Ge2Zn2SeTe3 (P4/mmm) by PET-OMat-S (machine-learned potential) → shear modulus (Hill average) 27.59 GPa, Young's modulus (Hill average) 68.88 GPa, elastic constant C11 75.59 GPa, elastic constant C12 37.51 GPa, elastic constant C13 20.29 GPa, elastic constant C33 103.5 GPa
YF3 (Pm-3m, No. 221) by PET-MAD-S 1.6 (machine-learned potential) → shear modulus (Hill average) 29.32 GPa, Young's modulus (Hill average) 78.45 GPa, elastic constant C11 209.2 GPa, elastic constant C12 16.34 GPa, elastic constant C44 9.27 GPa, Poisson's ratio (Hill average) 0.338
AuPt (P-6m2, No. 187) by EAM (force field) (remark: doubtful: it relaxed to a cell whose proportions differ from the given one's by over 8%) → shear modulus (Hill average) 40.23 GPa, Young's modulus (Hill average) 111.6 GPa, energy relative to the CuPt type structure 16.32 meV/atom, Poisson's ratio (Hill average) 0.388, longitudinal speed of sound in a polycrystal 3.395 km/s, transverse speed of sound in a polycrystal 1.455 km/s
In3Sc2YN6 (P3m1, No. 156) by PET-OMAD-S (machine-learned potential) → shear modulus (Hill average) 99.85 GPa, Young's modulus (Hill average) 252.3 GPa, elastic constant C11 335.2 GPa, elastic constant C12 112.3 GPa, elastic constant C13 94.45 GPa, elastic constant C33 327.4 GPa
AuCs2PBr6 (P4/mmm, No. 123) by PBEsol → shear modulus (Hill average) 13.75 GPa, Young's modulus (Hill average) 35.69 GPa, elastic constant C11 73.68 GPa, elastic constant C12 24.61 GPa, elastic constant C13 15.01 GPa, elastic constant C33 32.89 GPa
ordered Mg0.2Zn0.8S (I-4m2, No. 119) by MACE-MPA-0 (machine-learned potential) → shear modulus (Hill average) 27.58 GPa, Young's modulus (Hill average) 72.86 GPa, elastic constant C11 116.1 GPa, elastic constant C12 28.96 GPa, elastic constant C13 57.35 GPa, elastic constant C33 90.61 GPa
Ni2Pd2SiGe3 (Pm, No. 6) by SevenNet-l3i5 (machine-learned potential) → shear modulus (Hill average) 26.96 GPa, Young's modulus (Hill average) 75.75 GPa
InN (P63/mmc) by PBEsol (remark: doubtful) → shear modulus (Hill average) 41.47 GPa, Young's modulus (Hill average) 114.8 GPa, Poisson's ratio (Hill average) 0.385
Bi3SbSe6 (R3m) by LDA → shear modulus (Hill average) 28.86 GPa, Young's modulus (Hill average) 71.85 GPa, elastic constant C11 99.39 GPa, elastic constant C12 27.90 GPa, elastic constant C13 30.55 GPa, elastic constant C33 57.84 GPa
ordered Sn0.5Ge0.5 (P63mc, No. 186) by PBE → shear modulus (Hill average) 28.71 GPa, Young's modulus (Hill average) 71.26 GPa, elastic constant C11 87.46 GPa, elastic constant C12 28.79 GPa, elastic constant C13 19.42 GPa, elastic constant C33 102.7 GPa
Ga2AlAs3 (P3m1, No. 156) by LDA → shear modulus (Hill average) 44.86 GPa, Young's modulus (Hill average) 111.9 GPa, Poisson's ratio (Hill average) 0.247, Vickers hardness (empirical estimate) 6.773 GPa, longitudinal speed of sound in a polycrystal 5.242 km/s
L21 AlFe2Nb by r²SCAN → shear modulus (Hill average) 144.1 GPa, Young's modulus (Hill average) 357.4 GPa, elastic constant C11 425.2 GPa, elastic constant C12 131.4 GPa, elastic constant C44 142.2 GPa
ordered MoS1.5Te0.5 (Imm2, No. 44) by MACE-MPA-0+D3(BJ) (machine-learned potential) → shear modulus (Hill average) 37.35 GPa, Young's modulus (Hill average) 93.68 GPa, Poisson's ratio (Hill average) 0.254
SrWO4 (I41/amd) by PET-MAD-S 1.6 (machine-learned potential) → shear modulus (Hill average) 23.70 GPa, Young's modulus (Hill average) 63.66 GPa, elastic constant C11 128.3 GPa, elastic constant C12 27.69 GPa, elastic constant C13 37.80 GPa, elastic constant C33 148.9 GPa
rock-salt SnS (Fm-3m, No. 225) by PBE → shear modulus (Hill average) 31.34 GPa, Young's modulus (Hill average) 78.95 GPa, elastic constant C11 132.1 GPa, elastic constant C12 16.14 GPa, elastic constant C44 20.23 GPa, Poisson's ratio (Hill average) 0.260 [expt.: SnS (Pnma): shear modulus 23.1 GPa (at room temperature, from the speeds of sound, on a sintered polycrystal), Young's modulus 39.6 GPa (ultrasonic pulse echo), Poisson's ratio 0.37 (ultrasonic pulse echo)]
ZrSnBa2O6 (P4/mmm, No. 123) by SevenNet-l3i5 (machine-learned potential) → shear modulus (Hill average) 89.26 GPa, Young's modulus (Hill average) 222.3 GPa, elastic constant C11 274.2 GPa, elastic constant C12 77.68 GPa, elastic constant C13 81.65 GPa, elastic constant C33 278.9 GPa